Measurements on C10H12O8 (P-1) find a volume of 9.75 Å³/atom (110 K, diffraction). We ran r2SCAN+D3(BJ) on C10H12O8 (space group P-1, #2) and found that its volume is 9.4 Å³ per atom. We ran vdW-DF on Ga5P2AsSb2 (space group Imm2) and found that its volume is 26.7 Å³ per atom. When CaCu3SiGe3O12 (space group R-3, #148) is calculated with hybrid DFT (HSE06), the volume is 9.1 Å³ per atom. When Mn3Al (space group P4/mmm, #123) is calculated with DFT-PBEsol, the volume is 11.0 Å³ per atom. We ran MACE-MPA-0 (machine-learned potential) on Ba3Zn2Pb2Ge2 (space group Cm, #8) and found that its volume is 31.8 Å³ per atom. When La3TiAl2O9 (space group P-3m1, #164) (at 3 GPa) is calculated with DFT (r2SCAN), the volume is 11.2 Å³ per atom. We ran MACE-MPA-0 (machine-learned potential) on LaMn2Si2N (space group Cmmm, #65) (-0.5% uniaxial strain along [100]) and found that its volume is 14.3 Å³ per atom. Experimentally, unstrained C18H14N2S4 (P21/c) has a volume of 11.28 Å³/atom (295 K, diffraction). When C18H14N2S4 (space group P21/c, #14) (+1% biaxial strain in the (100) plane) is calculated with rVV10, the volume is 11.1 Å³ per atom.